DFT results

Ni4LuMg (F-43m) was studied in PBEsol+SOC, where its density of states within about 0.2 eV of the Fermi level equals 0.862 states/eV per atom.
Within BLYP, Al3NiCoIrZr3 (P-6) (biaxially strained by +1.2% in the (0001) plane) is found to have a density of states within about 0.2 eV of the Fermi level of 0.519 states/eV per atom.
Within HSE06 hybrid DFT, Mo8Nb (I4/mmm) (+1% (001) biaxial strain, out-of-plane dimension fixed) is found to have a density of states within about 0.2 eV of the Fermi level of 0.407 states/eV per atom.
Within DFT-LDA, NbZr2B4 (Immm) is found to have a density of states within about 0.2 eV of the Fermi level of 0.373 states/eV per atom.
Within HSE06 hybrid DFT, Mn2Fe3Pt2Ni (Pmm2) (at 9 GPa) (remark: not the ground state; doubtful: it relaxed to a cell whose proportions differ from the given one's by over 8%) is found to have a density of states within about 0.2 eV of the Fermi level of 0.226 states/eV per atom, a spin polarisation near the Fermi level of -13.60 % and a largest spin moment on one atom of 4.156 μB.
Within DFT (PBEsol), ordered AlP0.8Sb0.2 (R3m) is found to have a density of states within about 0.2 eV of the Fermi level of 0.060 states/eV per atom.
Within DFT-LDA, CuNd2O4 (I4/mmm) is found to have a density of states within about 0.2 eV of the Fermi level of 2.702 states/eV per atom, a spin polarisation near the Fermi level of 97.21 % and a largest spin moment on one atom of 2.835 μB. Measurements on CuNd2O4 (I4/mmm) find an ordered moment of 1.3 μB (for Nd, 0.4 K, neutron diffraction).
Within r2SCAN meta-GGA, Fe3Co (Immm) (+4.5% biaxial strain in the (010) plane) is found to have a density of states within about 0.2 eV of the Fermi level of 0.377 states/eV per atom, a mean Fermi velocity of 5.580 10⁵ m/s, a spin polarisation near the Fermi level of -28.73 %, a largest spin moment on one atom of 2.968 μB and a mean in-plane stress, positive in tension of 12.06 GPa.
Within r2SCAN meta-GGA, TaTiNb5Pd (Immm) (+2.4% uniaxial strain along [100], other dimensions held) is found to have a density of states within about 0.2 eV of the Fermi level of 1.320 states/eV per atom, an energy relative to the unstrained cell of 6.654 meV/atom and a uniaxial stress, positive in tension of 5.238 GPa.
SnPu (Fm-3m) was studied in DFT-LDA (remark: not the ground state), where its density of states within about 0.2 eV of the Fermi level equals 5.427 states/eV per atom, its mean Fermi velocity equals 1.030 10⁵ m/s, its spin polarisation near the Fermi level equals 73.31 %, its elastic constant C11 equals 167.6 GPa, its elastic constant C12 equals 7.20 GPa and its elastic constant C44 equals -9.02 GPa.
CuCaO2 (Cmmm) (biaxially strained by +3% in the (010) plane) was studied in r2SCAN+D3(BJ), where its density of states within about 0.2 eV of the Fermi level equals 0.271 states/eV per atom, its energy relative to the unstrained cell equals 18.13 meV/atom and its mean in-plane stress, positive in tension equals 8.035 GPa.
Within r2SCAN meta-GGA, Sc2Mn3Ga (R-3m) (at 5 GPa) is found to have a density of states within about 0.2 eV of the Fermi level of 0.723 states/eV per atom.
Ta5Mn4Ni (P4/mmm) (+3% biaxial strain in the (001) plane) was studied in DFT (PBEsol) (remark: doubtful), where its density of states within about 0.2 eV of the Fermi level equals 0.621 states/eV per atom.
BaZnGa2In (I-4m2) (on the lattice of BaZnGa2Al) was studied in PBEsol+D3, where its density of states within about 0.2 eV of the Fermi level equals 0.279 states/eV per atom.
Within DFT (PBEsol), LuNiIn2 (Cmcm) (+2.4% biaxial strain in the (001) plane) is found to have a density of states within about 0.2 eV of the Fermi level of 0.407 states/eV per atom, an energy relative to the unstrained cell of 7.535 meV/atom and a mean in-plane stress, positive in tension of 2.541 GPa.
Sc6Al2O (Fm-3m) was studied in HSE06 hybrid DFT, where its density of states within about 0.2 eV of the Fermi level equals 0.714 states/eV per atom.
Within MVS, MoTa2Se4Te2 (P3m1) (+4.5% (0001) biaxial strain, out-of-plane dimension fixed) is found to have a density of states within about 0.2 eV of the Fermi level of 0.685 states/eV per atom.
Within HLE17, Al4InN2Sb3 (R3m) is found to have a density of states within about 0.2 eV of the Fermi level of 0.179 states/eV per atom.
In2Al3N3P2 (R3m) (+3% uniaxial strain along [0001]) was studied in SCAN+rVV10, where its density of states within about 0.2 eV of the Fermi level equals 0.083 states/eV per atom.
Within HSEsol, Al3Co4Ni2 (P-3m1) is found to have a density of states within about 0.2 eV of the Fermi level of 0.205 states/eV per atom, a spin polarisation near the Fermi level of 13.70 % and a largest spin moment on one atom of 1.632 μB.
IrFeYSi2 (I-4m2) was studied in r2SCAN+rVV10, where its density of states within about 0.2 eV of the Fermi level equals 0.406 states/eV per atom.
Within DFT (PBEsol), Ni5Zn (Cmmm) (+3% [100] uniaxial strain, lateral dimensions fixed) is found to have a density of states within about 0.2 eV of the Fermi level of 1.285 states/eV per atom, a spin polarisation near the Fermi level of -61.80 %, a largest spin moment on one atom of 0.451 μB, an energy relative to the unstrained cell of 8.228 meV/atom and a uniaxial stress, positive in tension of 7.820 GPa.
Ti3Te4 (R-3m) was studied in HSE06 hybrid DFT, where its density of states within about 0.2 eV of the Fermi level equals 0.562 states/eV per atom.
Within OFR2, PtO (F-43m) is found to have a density of states within about 0.2 eV of the Fermi level of 1.467 states/eV per atom, a mean Fermi velocity of 3.020 10⁵ m/s and an energy relative to the P42/m structure of 874.6 meV/atom.